Simulation summary

crystal, symmetry, case, method, result, lab value
Y5ZnS4, I4/m, -, r2SCAN meta-GGA, "electron–phonon coupling constant times mean square phonon energy (r2SCAN, including any spin–orbit correction) 124 meV²; r2SCAN logarithmically averaged phonon energy ħω_log, with the spin-orbit coupling correction if any 19.4 meV", -
HfGeTe4(041) slab, No. 36, -, r²SCAN+rVV10, surface energy γ 0.27 J/m^2, -
KSn3As3, Pnma, -, "r²SCAN+rVV10, calibrated", IS (119Sn) 2.28 mm/s, -
Zn2GaO2N, Cmc21, -, r2SCAN meta-GGA, ρ_calc 5.81 g/cm3; decomposition energy ΔEd (compound minus competing phases) 18 meV atom⁻¹; E_coh 3.98 eV/atom, -
Zr3Fe2Si3, No. 63, -, "r²SCAN, from the optical spectrum", plasma frequency ωp of the free electrons 1.71 eV, -
Cd2Ge2As3P, C2, -, "an optimally tuned hybrid (PBE-based, with a spin-orbit correction)", theoretical smallest vertical gap minus fundamental gap at the optimally tuned hybrid level 0.00 eV, -
Ca2ZrO4(11-1) slab, No. 12, -, r2SCAN meta-GGA, ionisation energy 4.92 eV, -
GeS, No. 63, -, HSE06 hybrid DFT, theoretical Eg (direct) 1.47 eV, "GeS (Pnma): smallest direct gap = 1.7 eV (single crystal, 20 K, photoreflectance)"
Mg3Ga4O9, No. 35, -, "Meep, on r²SCAN with the gap of HSE06", extinction ratio of the wire grid at 193 nm 7.9 dB; 193 nm transmittance as a wire-grid polarizer 60 %, -
Ni2ZrGe, No. 194, -, r2SCAN meta-GGA, ρ_calc 8.20 g/cm3; decomposition energy ΔEd (compound minus competing phases) 32 meV atom⁻¹; E_coh 5.36 eV/atom; DOS at EF 0.64 per eV per atom, -
Ta5Mn3, No. 123, -, revTPSS, formation energy from the elements -0.22 eV/atom, -
η-AuSn4, No. 68, -, r2SCAN meta-GGA, ρ_calc 8.76 g/cm3; decomposition energy ΔEd (compound minus competing phases) 85 meV atom⁻¹; E_coh 3.27 eV/atom; DOS at EF 0.43 per eV per atom, "AuSn4 (η, PtSn4 type, Aea2): density = 9.2 g/cm³"
Sr8Bi4H2O(114) slab, No. 139, -, r2SCAN meta-GGA, surface energy γ 0.58 J/m^2, -
La2Al4O9, No. 55, -, r2SCAN meta-GGA, total magnetic moment per atom 0.00 μB per atom, -
Cu3SiTe4, No. 121, -, r2SCAN meta-GGA, total magnetic moment per atom 0.00 μB per atom, -
RbSrNb2O6, P4/mmm, (102) surface, r2SCAN meta-GGA, surface energy γ 1.16 J/m^2, -